Computed values

compound	symmetry	case	method	calculated energy gap [eV]	measured
Al2TaNbO8	Immm	-	HISS+SOC	4.09	-
Sn2ZrS4Te2	P3m1	-	HSE06	0.00	-
Ga2Te2Se	Cm	-	revM06	2.25	Ga2Te2Se (defect zincblende with ordered vacancy planes, F-43m): band gap 1.22 eV (optical transmission and reflectance)
KCdSbBrCl5	P1	-	HSE06	4.18	-
YSc2AlN4	R-3m	(10-10) plane strained biaxially by -1.6%	HSE06	1.07	-
Hf6VMoSi4	C2/m	-	optB88-vdW	0.00	-
NaLiSn2Br6	R3	on the lattice of NaLiSn2Cl6	HSE06	3.14	-
Zr6C5	C2/m	-	LAK	0.00	-
W3N2	R-3c	-	HISS+SOC	0.00	-
NbMo4	R-3m	constrained to the VMo4 lattice	MGGAC	0.00	-
GaAlBAs3	P3m1	(0001) plane strained biaxially by +3%	LC-ωPBE	5.40	-
zinc-blende BeS	F-43m	-1% uniaxial strain parallel to [110]	TASK	4.25	unstrained BeS (F-43m): band gap 5.5 eV
Cs2MgZnSTe2	Cm	-	HSE06	2.99	-
BaSiN2	I-42d	(110) plane strained biaxially by +2.4%	SCAN	2.58	unstrained BaSiN2 (Cmce): band gap 4.1 eV (powder, diffuse reflectance)
Cd4SSe3	Pm	+1.6% biaxial strain in (001), no Poisson relaxation	GW (G0W0 from HSE06)	1.63	-
LaYPt2	Amm2	-	MS-B86bl	0.00	-
MgCd3Te3S	Cm	-	HSE06	1.89	-
LaScAg2F8	I4/mmm	-	HSE06	4.77	-
orthorhombic CsPbBr3	-	+0.8% uniaxial strain parallel to [010]	DD-r2SCANH	4.73	-
AuNO2F6	P2/m	at 1 gigapascals	B3LYP	4.28	-
LiIO3	P63	-	HSE06	5.09	band gap 4.37 eV (room-temperature experimental gap)
Ba4Pb2BiAsSb2	Pm	-	HSE06	0.42	-
CaWO4	P2/c	-	HSE06	4.97	-
Hf3VCN2	I4mm	-	optB88-vdW	0.00	-